Calculated properties

| Compound | Space group | Case | Functional | Theoretical smallest direct gap [eV] | measured |
|---|---|---|---|---|---|
| rock-salt YN | Fm-3m | - | optB86b-vdW | 0.511 | smallest direct gap = 1.45 eV (powder, optical absorption edge) |
| ordered Zn0.5Hg0.5S | P-4m2, no. 115 | on the lattice of CdHgS2 | HSE06@PBE | 1.231 | - |
| ordered W0.5Mo0.5Te2 | Cm, no. 8 | +2% biaxial strain in the (100) plane | PBEsol | 0.918 | - |
| Li3AgC2O6 | C2/m, no. 12 | at 12 GPa | r2SCAN | 2.893 | - |
| BaSrHf2O6 | Imm2, no. 44 | - | LDA | 3.766 | - |
| W2Mo2SSe7 | P3m1, no. 156 | -1% biaxial strain in the (0001) plane | PBE0@PBE | 2.676 | - |
| rutile GeO2 | - | +1.5% biaxial strain in the (001) plane | HSE06@PBE | 2.853 | unstrained GeO2 (rutile, P42/mnm): band gap = 4.68 eV |
| ordered W0.5Mo0.5S2 | P-3m1, no. 164 | - | GLLB-SC | 1.817 | W0.5Mo0.5S2 (alloy, P63/mmc): smallest direct gap = 1.92 eV (80 K, reflectance) |